Q: What does PBEsol give for Ca2 Cl2 Te1 (space group P-3m1, no. 164)?
A: The compression modulus is 39 GPa.

Task: estimate the PET-OMat-S (machine-learned potential) result for Ag2 Ba1 Si2 (space group I4/mmm, no. 139) (under biaxial strain of -1% in the (110) plane).
Answer: elastic strain energy 1.454 meV per atom and ⟨σ_∥⟩ (tension positive) -1.088 GPa

Q: What does HSE06+BSE give for beta-trigermanium tetranitride (space group P6_3/m, no. 176) (shear strain of +2.4% between the [1-100] and [11-20] directions)?
A: The index of refraction n at a wavelength of 589 nm accounting for electron-hole attraction is 2.215.
In the lab, unstrained Ge3N4 (Fd-3m) shows a refractive index of 2.4 (Brillouin scattering combined with laser ultrasonics).

Task: estimate the MACE-MPA-0 (machine-learned potential) result for AgCuMgSnTe4 (space group I-4) (+2% uniaxial strain along [001], other dimensions held) (remark: without LO-TO splitting).
Answer: ω_max(Γ) 220 1/cm

Task: estimate the PBEsol result for two-layer pseudowollastonite (monocalcium silicate) (space group C2/c, no. 15) (+2.4% strain along the [001] axis, no transverse cell relaxation).
Answer: frequency of the lowest Γ-point optical mode (negative values denote imaginary frequencies) 58.49 1/cm, direction-averaged optical dielectric constant 2.894 and mean long-wavelength refractive index 1.701
As measured, unstrained CaSiO3 (pseudowollastonite, C2/c) has a refractive index of 1.611 (at 589 nm).

Q: What does r2SCAN give for Hf3 Sb1 (space group Pm-3m, no. 221)?
A: The formation energy per atom is -0.30 eV atom⁻¹.

Q: What does PET-MAD-S 1.6 (machine-learned potential) give for Pb5C4Ge (space group I-4m2)?
A: The C44 is 31.08 GPa, the ν (Hill average) is 0.311, the polycrystalline longitudinal sound velocity is 3.457 km/s, the speed of sound (shear waves, polycrystal) is 1.810 km/s and the Θ_D (elastic) is 217.6 K.

Q: What does r2SCAN give for Au6 In1 Sn1 (space group P-6m2, no. 187)?
A: The V/N is 18.9 A^3/atom.

Task: estimate the WC result for Hf6W3PdAu2 (space group Cmmm) (remark: doubtful: it includes the strain energy of another functional's geometry).
Answer: mixing energy relative to Hf2WPd and Hf2WAu in the P4/mmm structure 4.068 meV per atom

Task: estimate the r2SCAN result for Cr1 In4 (space group Im-3m, no. 229).
Answer: V/N 23.6 A^3/atom

Q: What does Stillinger-Weber (force field) give for Hg1 S1 Se4 Zn4 (space group R3m, no. 160)?
A: The C44 is 25.15 GPa, the ν (Hill average) is 0.323, the polycrystalline longitudinal sound velocity is 4.163 km/s, the speed of sound (shear waves, polycrystal) is 2.130 km/s and the Θ_D (elastic) is 249.2 K.

Task: estimate the PET-OMAD-S (machine-learned potential) result for scheelite-type CaMoO4 (space group I41/a) (+3% uniaxial strain along [110]).
Answer: elastic strain energy 3.101 meV per atom and uniaxial normal stress (compression negative) 2.555 GPa

Task: estimate the r2SCAN result for scandium oxysulphide (Sc2O2S) (space group C2/c, no. 15).
Answer: average electron effective mass 1.25 m0

Q: What does LDA give for Ni1 Ru1 W2 (space group Pmm2, no. 25)?
A: The density of states within about 0.2 eV of the Fermi energy is 0.867 states/eV per atom and the average band velocity magnitude at E_F is 3.702 10⁵ m/s.

Q: What does r2SCAN give for zirconium dialuminide (ZrAl2) (space group P6/mmm, no. 191) (remark: without LO-TO splitting)?
A: The ω_max(Γ) is 414 1/cm.

Task: estimate the PET-OMat-S (machine-learned potential) result for S1 Se5 Sn7 Te1 (space group R3m, no. 160).
Answer: formation energy per atom -0.41 eV atom⁻¹

Q: What does HSE06+BSE give for β-lutetium disilicate (remark: doubtful)?
A: The binding energy of the lowest Q = 0 exciton is 1.002 eV, the excitation energy of the lowest-lying bright excitonic state is 5.520 eV and the index of refraction n at a wavelength of 589 nm accounting for electron-hole attraction is 1.844.
In experiments on Lu2Si2O7 (C2/m), the refractive index is 1.74 (Ce-doped).

Q: What does PBEsol give for La1 O6 P1 Ra2 (space group Fm-3m, no. 225)?
A: The average electron effective mass is 1.48 m0.

Task: estimate the HSE06 result for BaPdGe3 (space group I4mm) (-3% uniaxial strain along [110]).
Answer: calculated band gap 0.00 eV

Task: estimate the PET-OMat-S (machine-learned potential) result for Sc3CuGa5 (space group P-62m).
Answer: V/N 17.4 A^3/atom

Task: estimate the r2SCAN result for CsRbK2Au2Sb2 (space group Pm).
Answer: direction-averaged optical dielectric constant 6.572 and mean long-wavelength refractive index 2.564

Q: What does Stillinger-Weber (force field) give for Cd4 Se1 Te5 Zn2 (space group P3m1, no. 156) (under biaxial strain of +1.5% in the (0001) plane)?
A: The frequency of the lowest Γ-point optical mode (negative values denote imaginary frequencies) is 25.98 1/cm.

Task: estimate the WC result for Ge1 Hf1 O3 (space group P2_1/m, no. 11) (remark: doubtful: it includes the strain energy of another functional's geometry).
Answer: formation energy per atom -2.60 eV atom⁻¹

Task: estimate the LDA result for CsLiTeBr6 (space group P312).
Answer: formation energy per atom -1.24 eV atom⁻¹